* α-K$_2$Hg$_3$Sn$_2$S$_8$: r²SCAN+D3 unit cell dimension a 19.594 angstrom, b-axis lattice constant 9.956 angstrom, c-axis lattice parameter 8.354 angstrom; vs expt.: a = 19.563, b = 9.853, c = 8.467 Å (single crystal, single-crystal X-ray diffraction, on the paper's own axes)
* defect chalcopyrite CdGa2S4 (I-4): AM05 unit cell dimension a 5.561 angstrom, c-axis lattice parameter 10.256 angstrom; vs expt.: a = 5.577, c = 10.08 Å (thiogallate)
* trigonal Te: HSEsol unit cell dimension a 4.451 angstrom, c-axis lattice parameter 5.859 angstrom; vs expt.: a = 4.457, c = 5.927 Å (hexagonal)
* tetragonal BiOI (P4/nmm): r²SCAN+D4 unit cell dimension a 3.994 angstrom, c-axis lattice parameter 9.357 angstrom; vs expt.: a = 3.994, c = 9.149 Å (PbFCl type, 298 K)
* BiPS4 (Ibca): rVV10 unit cell dimension a 11.095 angstrom, b-axis lattice constant 10.778 angstrom, c-axis lattice parameter 19.638 angstrom; vs expt.: a = 10.601, b = 11.112, c = 19.661 Å (diffraction, on the paper's own axes)
* Hf$_5$Sn$_3$ (P6$_3$/mcm): r²SCAN+rVV10 unit cell dimension a 8.378 angstrom, c-axis lattice parameter 5.682 angstrom; vs expt.: a = 8.366, c = 5.708 Å (powder X-ray diffraction)
* WAl$_4$ (Cm): rVV10 unit cell dimension a 5.289 angstrom, b-axis lattice constant 17.847 angstrom, c-axis lattice parameter 5.249 angstrom, lattice parameter β 100.00 °
* LiBaB$_9$O$_{15}$ (R$\bar{3}$c): vdW-DF-cx unit cell dimension a 11.006 angstrom, c-axis lattice parameter 17.199 angstrom; vs expt.: a = 10.982, c = 17.067 Å (diffraction)
* NbRh3 (Pm-3m): revTPSS unit cell dimension a 3.851 angstrom; vs expt.: a = 3.857 Å (diffraction)
* rhombohedral CsGeCl3 (R3m): r²SCAN0 unit cell dimension a 7.772 angstrom, c-axis lattice parameter 9.402 angstrom
* Cr5B3 (I4/mcm): DFT-PBE unit cell dimension a 5.434 angstrom, c-axis lattice parameter 9.947 angstrom; vs expt.: a = 5.46 Å (Cr5B3 type)
* TbPO4 (I41/amd): revTPSS unit cell dimension a 6.953 angstrom, c-axis lattice parameter 6.043 angstrom; vs expt.: a = 6.931, c = 6.061 Å (diffraction)
* monteponite (CdO): revTPSS unit cell dimension a 4.710 angstrom; vs expt.: a = 4.695 Å (NaCl type, slightly oxygen-deficient, about CdO0.995)
* K$_3$Cr$_2$P$_3$S$_{12}$ (P2$_1$/c): revPBE+D3 (remark: it relaxed far from the starting structure) unit cell dimension a 9.482 angstrom, b-axis lattice constant 11.641 angstrom, c-axis lattice parameter 18.928 angstrom, lattice parameter β 112.27 °
* Tl$_2$TeI$_6$ (P2$_1$/c): HSE06+D3 unit cell dimension a 7.622 angstrom, b-axis lattice constant 8.104 angstrom, c-axis lattice parameter 13.425 angstrom, lattice parameter β 123.77 °; vs expt.: a = 7.765, b = 8.174, c = 13.756 Å (X-ray powder diffraction, on the paper's own axes)
* PrRu₄P₁₂ (Im-3): revTPSS unit cell dimension a 8.039 angstrom; vs expt.: a = 8.042 Å (filled skutterudite)
* tetragonal EuVO$_4$ (I4$_1$/amd): PBE+D3 unit cell dimension a 7.273 angstrom, c-axis lattice parameter 6.386 angstrom; vs expt.: a = 7.236, c = 6.366 Å (powder XRD at ambient conditions)
* wurtzite AlN (P6$_3$mc): SCAN unit cell dimension a 3.101 angstrom, c-axis lattice parameter 4.968 angstrom; vs expt.: a = 3.11, c = 4.98 Å (2H)
* Pd3Pb (Pm-3m): DFT (r2SCAN) unit cell dimension a 4.075 angstrom; vs expt.: a = 4.01 Å (L1_2 (AuCu3 type))
* CsCl-type TlI: revTPSS unit cell dimension a 4.199 angstrom; vs expt.: a = 4.2 Å (cP2)
* Cs5P5Se12 (P-4): DFT-PBEsol unit cell dimension a 13.874 angstrom, c-axis lattice parameter 7.468 angstrom; vs expt.: a = 13.968, c = 7.546 Å (292 K, diffraction)
* inyoite (CaB$_3$O$_3$(OH)$_5$·4H$_2$O): DFT (r2SCAN) unit cell dimension a 8.321 angstrom, b-axis lattice constant 12.025 angstrom, c-axis lattice parameter 10.568 angstrom, lattice parameter β 114.11 °
* H$_4$B$_2$O$_4$ (P2$_1$/c): vdW-DF2 unit cell dimension a 7.676 angstrom, b-axis lattice constant 7.793 angstrom, c-axis lattice parameter 7.050 angstrom, lattice parameter β 116.10 °
* delta-Er$_2$S$_3$ (P2$_1$/m): DFT-PBEsol unit cell dimension a 9.991 angstrom, c-axis lattice parameter 17.264 angstrom, lattice parameter β 98.67 °
* Heusler Co$_2$FeGe (Fm$\bar{3}$m): r²SCAN+D4 unit cell dimension a 5.688 angstrom; vs expt.: a = 5.751 Å (polycrystal, XRD)
* Ba$_2$BiFeS$_5$ (Pnma): PBE0 unit cell dimension a 12.222 angstrom, b-axis lattice constant 8.907 angstrom, c-axis lattice parameter 9.029 angstrom; vs expt.: a = 12.096, b = 8.893, c = 8.824 Å (orthorhombic Pnma, powder, 300 K, synchrotron XRPD Rietveld, on the paper's own axes)
* hexagonal Pd$_2$Si: LAK unit cell dimension a 6.559 angstrom, c-axis lattice parameter 3.569 angstrom; vs expt.: a = 6.528, c = 3.437 Å (Fe2P type)
* GdPdBi (F-43m): BLYP unit cell dimension a 6.913 angstrom; vs expt.: a = 6.691 Å (300 K, powder X-ray diffraction)
* BeI2 (I41/acd): r²SCAN0 unit cell dimension a 12.692 angstrom, c-axis lattice parameter 21.103 angstrom; vs expt.: a = 12.19, c = 21.325 Å (diffraction)
* NaCl-type YbSe: r²SCAN+rVV10 unit cell dimension a 5.783 angstrom; vs expt.: a = 5.93 Å
* CsNO3 (P31): DFT-PBEsol unit cell dimension a 10.831 angstrom, c-axis lattice parameter 7.667 angstrom; vs expt.: a = 10.95, c = 7.716 Å (II (trigonal), 298 K)
* fluorite TbO$_2$, 4f states included as valence states: PBEsol+U unit cell dimension a 5.265 angstrom; vs expt.: a = 5.22 Å (fluorite type)